Calculated properties

With r²SCAN+D3(BJ)-ATM, we obtain for Cu_Zn in ordered Hg0.6Zn0.4Te [Cm, No. 8] (1 in 6) a substitution energy of 1.1 eV. Calculations on ZrPdIn2 [Cmcm, No. 63] with PBEsol+DMFT yield a largest lasting moment of a d shell in the paramagnet of 0.012 μB, a largest instantaneous moment of a d shell of 0.732 μB and a mass enhancement of the quasiparticles of 1.005. Calculations on Cs2IrF6 [Fm-3m, No. 225] with r2SCAN yield a lattice constant a of 9.029 Å. Calculations on a (111)-oriented Ni6In2C surface [Fm-3m, No. 225] (13.0 Å film) with HSE06 yield a calculated band gap of 0.0 eV. With DD-r²SCANH, we obtain for Fe_Mn in Mn2SCl2 [C2/m, No. 12] (1 in 12) a calculated widest gap near the Fermi level of 3.639 eV, a calculated gap between filled and empty levels of 3.639 eV, a net spin moment of the cell of 1 μB and a largest spin moment on one atom of 4.553 μB. With PBEsol, we obtain for Ti3TaIn2 [P-3m1, No. 164] a density of states within about 0.2 eV of the Fermi level of 0.736 states/eV per atom, a shear modulus (Hill average) of 53.59 GPa, a Young's modulus (Hill average) of 141.4 GPa, an elastic constant C11 of 207.6 GPa, an elastic constant C12 of 119.0 GPa and an elastic constant C13 of 71.26 GPa. Calculations on Pt_Fe in FeAl6 [Cmcm, No. 63] (1 in 4) with PBEsol yield a substitution energy of -0.5 eV. Calculations on Ga6AlP7 [R3m, No. 160] with r2SCAN yield a lattice constant a of 3.858 Å and a lattice constant c of 66.14 Å. Calculations on Fe_Ru (site 1 of 2) in Ba4LaRu3O12 [C2/m, No. 12] (1 in 6) with HSE06 (remark: doubtful: it includes the strain energy of another functional's geometry) yield a substitution energy of -0.9 eV. With r2SCAN, we obtain for a (11-20)-oriented KClF6 surface [R-3, No. 148] (11.2 Å film) an electron affinity of 5.1 eV. With r2SCAN, we obtain for a neutral Al-on-As antisite (site 1 of 2) in In2Al2NAs3 [Amm2] (32-atom cell) a density of states within about 0.4 eV of the Fermi level of 0.147 states/eV per atom. With PBEsol, we obtain for ordered BaIn1.5Ga0.5O4 [R-3m, No. 166] a mean electron effective mass of 0.29 m_e. Calculations on a film with its surfaces parallel to the (001) planes of WCr (about 12 Å thick, with V for the outermost W) with PBEsol (remark: doubtful) yield a net magnetic moment of 0.3 μB/atom. With HSE06, we obtain for Y6GeTe3Se2 [C2/m, No. 12] a volume of 27 Å³/atom. Calculations on Y3Au2Ga [P4/mmm] with PBEsol (remark: without LO-TO splitting) yield a highest zone-center phonon frequency of 166 cm-1. Calculations on the (100) surface of CrB-type VB [Cmcm] (7.5 Å film) with HSE06 (remark: doubtful: it includes the strain energy of another functional's geometry) yield a surface energy of 4.9 J/m2. Calculations on a (001)-oriented In3SnBi surface [C2/m, No. 12] (10.6 Å film) with PBEsol yield a density of states within about 0.2 eV of the Fermi level of 0.430 states/eV per atom. Calculations on a (110)-oriented MnAl surface [Pm-3m, No. 221] (18.5 Å film) with r²SCAN+rVV10 yield a density of states within about 0.2 eV of the Fermi level of 0.492 states/eV per atom, a spin polarisation near the Fermi level of -34.53 % and a largest spin moment on one atom of 3.891 μB. In the lab, GeS0.25Se0.75 (alloy, Pnma) shows a band gap of 1.27 eV (nanostructure, diffuse reflectance). With r²SCAN+rVV10, we obtain for Se_S^× in ordered GeS0.25Se0.75 [Pc, No. 7] (32-atom cell) a calculated widest gap near the Fermi level of 1.062 eV and a calculated gap between filled and empty levels of 1.062 eV. Calculations on Rb2MgMnF6 [P4/mmm, No. 123] with r2SCAN (remark: not the ground state) yield a calculated band gap of 3.4 eV. With r2SCAN, we obtain for H_i^× in Ga6PAs2Sb3 [P3m1, No. 156] (36-atom cell, from the pure elements) a formation energy of 1.5 eV. Calculations on Va_Sn^× in SnSi11 [C222, No. 21] (48-atom cell) with LDA (remark: doubtful) yield a net spin moment of the cell of 0.003 μB. With PET-OMat-S (machine-learned potential), we obtain for Pb substituting for In in La3RuIn [R3c] (1 in 6) a substitution energy of -0.3 eV. Calculations on Mg_Ti (next to 4 Co, 1 Ir and 9 Ti) in Ti4IrCo [P4/mmm, No. 123] (1 in 16) with PBEsol yield a density of states within about 0.4 eV of the Fermi level of 0.940 states/eV per atom, a spin polarisation near the Fermi level of -0.17 %, a net spin moment of the cell of 0.424 μB and a largest spin moment on one atom of 0.152 μB. With r2SCAN, we obtain for LaZrNi8B2 [P6/mmm] a lattice constant a of 4.923 Å and a lattice constant c of 6.961 Å. With PET-MAD-S 1.6 (machine-learned potential), we obtain for Be_Al in A15 V3Al (1 in 8) a substitution energy of 0.6 eV. With SevenNet-l3i5 (machine-learned potential), we obtain for In_Sn in Pd2Sn [Pnma, No. 62] (1 in 8) a substitution energy of 0.0 eV. Calculations on a (100)-oriented SrMgHfPt2 surface [I-4m2, No. 119] (6.5 Å film) with HSE06 yield a density of states within about 0.2 eV of the Fermi level of 0.350 states/eV per atom. Calculations on Ti2MoAu [Fm-3m, No. 225] with HSE06 yield a calculated band gap of 0.0 eV. Calculations on Se_Te in LaYBiTe [R3m, No. 160] (1 in 7) with rMS-RPBEl yield a density of states within about 0.4 eV of the Fermi level of 0.454 states/eV per atom. Calculations on MnCo3Ni4Al8 [I4/mmm, No. 139] with r2SCAN yield a net magnetic moment of 0.4 μB/atom. Calculations on Hg2ZnSTe2 [I-4m2] with Stillinger-Weber (force field) yield a lowest optical phonon at the zone centre (negative if imaginary) of 52.17 cm⁻¹.